With DFT-PBEsol, we obtain for NiSc in Pm-3m (biaxial ε∥ = -1.5%, (001) plane) (remark: doubtful: the k-mesh, or the interpolation on it, may be too coarse) a density of states within about 0.2 eV of the Fermi level of 0.638 states/eV per atom. With SevenNet-l3i5 (machine-learned potential), we obtain for YLu2AlN4 in R3m a shear modulus (Hill average) of 90.85 GPa, a Young's modulus (Hill average) of 233.0 GPa, an elastic constant C11 of 298.4 GPa, an elastic constant C12 of 138.9 GPa, an elastic constant C13 of 96.80 GPa and an elastic constant C33 of 345.9 GPa. Calculations on cubic perovskite GeTiO3 with DFT-HSE06 yield a computed smallest direct gap of 3.178 eV. Calculations on Nb2CN in R-3m (+0.8% uniaxial strain parallel to [0001]) with DFT-PBE yield a lattice constant a of 3.148 Å, a lattice constant c of 15.62 Å, a density of 7.869 g/cm³, a mean distance to the nearest neighbour of 2.208 Å, a shortest distance from Nb to its first shell of neighbours of 2.179 Å and a longest distance from Nb to its first shell of neighbours of 2.295 Å. Calculations on InGa2AlO6 in Cm (+1% uniaxial strain along [001]) with DFT-PBE yield a lattice constant a of 12.53 Å, a lattice constant b of 3.129 Å, a lattice constant c of 6.045 Å, a density of 5.439 g/cm³, a mean distance to the nearest neighbour of 1.904 Å and a shortest distance from Ga to its first shell of neighbours of 1.851 Å. With DFT-PBEsol, we obtain for a two-dimensional structure of Bi2Te2Se (under an in-plane biaxial strain of +2%) (remark: without LO-TO splitting) a top optical phonon of 152 cm⁻¹. Calculations on CuNiO2 in P-4m2 with DFT-PBEsol yield a density of states within about 0.2 eV of the Fermi level of 0.622 states/eV per atom. Calculations on rock-salt AlAs in Fm-3m with DFT-PBE yield a computed band gap of 0.00 eV. As measured, AlAs (F-43m) has a band gap of 2.17 eV (298 K). With rev-vdW-DF2, we obtain for InB3N2P2 in Cm a mean distance from the In site to its 4 nearest neighbours of 2.186 Å. With AM05, we obtain for CaAgP in P-62m (+1.5% uniaxial strain parallel to [0001]) a computed band gap of 0.00 eV. Calculations on SnGePb6 in P-42m (biaxial ε∥ = -0.75%, (001) plane) with DFT-r2SCAN yield a volume of 38.3 Å³ per atom. With DFT-PBE, we obtain for La3ScO6 in P3m1 a mean electron mass of 1.55 electron masses. With PBE+D3(BJ), we obtain for CdI2-type MgI2 (biaxial ε∥ = +2.4%, (0001) plane) a volume of 34.6 Å³ per atom. In experiments on unstrained MgI2 (P-3m1), the volume is 34.18 Å³/atom (150 K, diffraction). With DFT-PBEsol, we obtain for akimotoite (MgSiO3) in R-3 an energy of formation of -2.87 eV per atom. As measured, MgSiO3 (R-3) has a formation enthalpy of -1486.6 kJ/mol (ilmenite, 298 K). Calculations on ZnGaAlSe4 in I-4 (P = 0.5 GPa) with HSE06@PBE yield a computed smallest direct gap of 2.924 eV. With DFT-PBEsol, we obtain for Mn2Ni4ZnGe in C2/m (uniaxial strain ∥ [001]: +2.4%, transverse dimensions constant) a net moment of 1.01 μB per atom. With DFT-r2SCAN, we obtain for SnGeS3Se in P1 a volume of 27.5 Å³ per atom. With PET-MAD-S 1.6 (machine-learned potential), we obtain for B2 RuAl in Pm-3m (-0.8% uniaxial strain along [001]) a lowest optical phonon at the zone centre (negative if imaginary) of 321.1 cm⁻¹. With GFN1-xTB (tight binding), we obtain for SnSiGe2 in P-4m2 a lowest optical phonon at the zone centre (negative if imaginary) of 26.02 cm⁻¹. With DFT-PBEsol, we obtain for a two-dimensional structure of PtPI (under an in-plane biaxial strain of +2%) (remark: doubtful) an electron affinity of 3.86 eV. Calculations on CuZnO2 in P-4m2 with DFT-PBE yield a density of 5.517 g/cm³, a mean distance to the nearest neighbour of 1.989 Å, a lattice constant a of 3.208 Å, a lattice constant c of 4.708 Å and a mean distance from the Cu site to its 4 nearest neighbours of 1.990 Å. Calculations on GaInPSb in Pmm2 with DFT-PBE yield a shear modulus (Hill average) of 28.77 GPa, a Young's modulus (Hill average) of 72.51 GPa, a Poisson's ratio (Hill average) of 0.260, a Vickers hardness (empirical estimate) of 4.344 GPa, a longitudinal speed of sound in a polycrystal of 4.222 km/s and a transverse speed of sound in a polycrystal of 2.403 km/s. Calculations on Ba3CoTa2O9 in P-3m1 with DFT-r2SCAN yield a net moment of 0.20 μB per atom. In the lab, Ba3CoTa2O9 (P-3m1) shows a saturation moment per atom of 0.1033 μB (hexagonal (trigonal) triple perovskite, powder, 2.1 K, magnetisation isotherm). With DFT-PBE, we obtain for PbCaTi2O6 in P4/mmm (remark: doubtful) a mean electron mass of 0.64 electron masses.